Computed values

At the DFT-PBE level, orthorhombic Sm2CrN3 [Immm] shows a D_calc of 7.91 g/cc, a signed distance to the hull of all other phases (positive above) of 27 meV atom⁻¹ and a DOS at EF of 0.42 per eV per atom.
According to DFT-PBE, WS2 [Pm] has a total magnetic moment per atom of 0.00 μB/atom.
According to r2SCAN+rVV10, trigonal Hf2NSe2 [P-3m1] has a formation energy of -1.57 eV per atom.
At the r2SCAN+U+rVV10 level, triclinic TiSCl [P1] shows a maximum atomic magnetic moment μ_max of 0.80 μ_B, a saturation magnetic polarisation Js of 0.00 T and an E(lowest non-FM order) − E(FM) of -0.7 meV per magnetic atom.
At the DFT (r2SCAN) level, monoclinic NaFe2O2N [Cm] shows a formation energy of -1.19 eV per atom.
At the HSE06+D3 level, tetragonal KTh2S4Cl [I4/mcm] shows a calculated band-gap energy of 2.03 eV.
At the DFT-PBE level, K2Be3SiAs4 [C222] shows a volume of 20.8 Å³ per atom.
According to hybrid DFT (HSE06), triclinic Tl3CdSbO4 [P-1] has a calculated lowest direct bandgap of 1.55 eV.
According to r2SCAN+U, triclinic Ni3SbO6 [P1] has a maximum atomic magnetic moment μ_max of 1.68 μ_B, a saturation magnetic polarisation Js of 0.00 T and an E(lowest non-FM order) − E(FM) of -6 meV per magnetic atom.
At the PBE linear response level, hcp Co [P63/mmc] (transition: Curie) shows a Curie-Weiss temperature from linear response of 1899 K and a spin-wave bandwidth (linear response) of 809 meV. In the lab, it shows a Curie-Weiss temperature of 1428 K.
At the DFT-PBE level, tetragonal EuCo2P2 [I4/mmm] shows a formation energy of -0.94 eV per atom.
At the r2SCAN+rVV10 level, trigonal NaCrSn2S6 [P-31m] shows a formation energy of -0.84 eV per atom.
At the DFT-PBEsol level, tetragonal Pr2Fe3Co6Si9 [I4/mmm] (remark: 4f moments left out; the magnetic order is undecided) shows a maximum atomic magnetic moment μ_max of 0.42 μ_B, a saturation magnetic polarisation Js of 0.08 T, a magnitude of the spin polarisation P at the Fermi energy of 28 % and an E(lowest non-FM order) − E(FM) of 0.0 meV per magnetic atom.
At the r2SCAN+rVV10 level, CaSe7O15 [Pm] shows a formation energy of -0.99 eV per atom.
According to r2SCAN+rVV10, Sr3Fe2O5Br2 [I4/mmm] has a maximum atomic magnetic moment μ_max of 3.58 μ_B, a saturation magnetic polarisation Js of 0.00 T and an E(lowest non-FM order) − E(FM) of -376 meV per magnetic atom. When it is measured, the ordered moment is 4.07 μB (for Fe, at 2 K, by neutron diffraction, on a powder).
According to r2SCAN+rVV10, rhombohedral LaGdI6 [R-3] has a calculated band-gap energy of 2.16 eV.